* β-CoGa, under uniaxial strain of +1.6% in the [111] direction: DFT (PBE) (remark: without LO-TO splitting) highest optical phonon frequency at Γ 233 1/cm
* PdPtSi in P-62m, No. 189: DFT (PBE) (remark: without LO-TO splitting) highest optical phonon frequency at Γ 375 1/cm
* TiSi5N8 in I-4, No. 82: DFT-LDA (remark: without LO-TO splitting) highest optical phonon frequency at Γ 938 1/cm
* Hf2NbCN2 in I4mm, No. 107: MACE-MPA-0 (machine-learned potential) (remark: without LO-TO splitting) highest optical phonon frequency at Γ 537 1/cm
* MgZn2S3 in P3m1, No. 156, (0001) biaxial strain, ε = +2%: DFT-LDA (remark: without LO-TO splitting) highest optical phonon frequency at Γ 379 1/cm
* InGaAlSb3 in Imm2, No. 44, (100) biaxial strain, ε = +2%: vdW-DF-cx (remark: without LO-TO splitting) highest optical phonon frequency at Γ 308 1/cm
* ZnSe in P63mc, No. 186, lattice parameters set to ZnS values: SevenNet-0 (machine-learned potential) (remark: without LO-TO splitting) highest optical phonon frequency at Γ 241 1/cm [experiment: unstrained ZnSe (zinc blende, F-43m): highest zone-centre phonon = 205 cm⁻¹ (powder, 300 K, Raman scattering)]
* CuGaBr4 in P2/m, No. 10: MACE-MPA-0+D3(BJ) (machine-learned potential) (remark: without LO-TO splitting) highest optical phonon frequency at Γ 218 1/cm
* ordered AlP0.5As0.5 in R3m, No. 160: PBE+D3(BJ) (remark: without LO-TO splitting) highest optical phonon frequency at Γ 425 1/cm
* FeNiTe2 in P-3m1, No. 164: SevenNet-0 (machine-learned potential) (remark: without LO-TO splitting) highest optical phonon frequency at Γ 150 1/cm
* In3Ga2AlN6 in Cm: SevenNet-0 (machine-learned potential) (remark: without LO-TO splitting) highest optical phonon frequency at Γ 640 1/cm
* PtCuIn in F-43m, No. 216: MACE-MPA-0 (machine-learned potential) (remark: without LO-TO splitting) highest optical phonon frequency at Γ 193 1/cm
* TiMoCN in R3m, No. 160: PET-MAD-S 1.6 (machine-learned potential) (remark: without LO-TO splitting) highest optical phonon frequency at Γ 658 1/cm
* rock-salt ScN: PET-OMat-S (machine-learned potential) (remark: without LO-TO splitting) highest optical phonon frequency at Γ 278 1/cm [experiment: ScN (Fm-3m): highest zone-centre phonon = 340.7 cm⁻¹ (film, spectroscopic ellipsometry)]
* MoS2, sheet, -0.8% biaxial strain in its plane: GFN1-xTB (tight binding) (remark: without LO-TO splitting) highest optical phonon frequency at Γ 414 1/cm
* zinc-blende BP in F-43m, +1.5% biaxial strain in the (001) plane: MACE-MPA-0 (machine-learned potential) (remark: without LO-TO splitting) highest optical phonon frequency at Γ 487 1/cm [experiment: unstrained BP (zinc blende, F-43m): highest zone-centre phonon = 794 cm⁻¹ (300 K, Raman scattering)]
* InGaAlP3 in Imm2: PBE+D3(BJ) (remark: without LO-TO splitting) highest optical phonon frequency at Γ 434 1/cm
* ZnSiN2 in R-3m, No. 166: PBE+D3(BJ) (remark: without LO-TO splitting) highest optical phonon frequency at Γ 735 1/cm
* W3Pt2Si4 in C2/m, No. 12: MACE-MPA-0 (machine-learned potential) (remark: without LO-TO splitting) highest optical phonon frequency at Γ 344 1/cm
* Pb3Si in R3m, No. 160: MACE-MPA-0 (machine-learned potential) (remark: without LO-TO splitting) highest optical phonon frequency at Γ 259 1/cm
* MgInAlO4 in R3m, No. 160, under uniaxial strain of +1% in the [1-100] direction: SevenNet-0 (machine-learned potential) (remark: without LO-TO splitting) highest optical phonon frequency at Γ 670 1/cm
* CaSeO4 in Cmcm, No. 63, lattice parameters set to CaSO4 values: MACE-MPA-0 (machine-learned potential) (remark: without LO-TO splitting) highest optical phonon frequency at Γ 892 1/cm
* LaCu2InO4 in C2/m, No. 12, (001) plane strained biaxially by +2%, remaining dimensions unchanged: SevenNet-0 (machine-learned potential) (remark: without LO-TO splitting) highest optical phonon frequency at Γ 608 1/cm
* SnPtS4 in P2/m, No. 10, (001) biaxial strain, ε = -2.25%: PBE+D3(BJ) (remark: without LO-TO splitting) highest optical phonon frequency at Γ 337 1/cm
* MgGaCH in P4/mmm, No. 123: DFT (PBEsol) (remark: without LO-TO splitting) highest optical phonon frequency at Γ 758 1/cm
* wurtzite AlP in P63mc, No. 186, under uniaxial strain of -1% in the [1-100] direction: BLYP (remark: without LO-TO splitting) highest optical phonon frequency at Γ 418 1/cm
* B1 LiH: DFT (PBEsol) (remark: without LO-TO splitting) highest optical phonon frequency at Γ 629 1/cm [experiment: highest zone-centre phonon = 592 cm⁻¹ (zone-centre TO phonon)]
* SrSi2 in P-3m1, No. 164: DFT (r2SCAN) (remark: without LO-TO splitting) highest optical phonon frequency at Γ 417 1/cm
* HfTa2WC4 in R3m, No. 160: PET-MAD-S 1.6 (machine-learned potential) (remark: without LO-TO splitting) highest optical phonon frequency at Γ 660 1/cm
* Pd3Ag in I4/mmm, No. 139: EAM (force field) (remark: without LO-TO splitting) highest optical phonon frequency at Γ 206 1/cm
* InAl2BP4 in P3m1, No. 156, under uniaxial strain of +1.5% in the [0001] direction: PBEsol+D3(BJ) (remark: without LO-TO splitting) highest optical phonon frequency at Γ 679 1/cm
* Ag2Ge2O3 in R-3m, at 4.5 GPa: DFT (PBEsol) (remark: without LO-TO splitting) highest optical phonon frequency at Γ 682 1/cm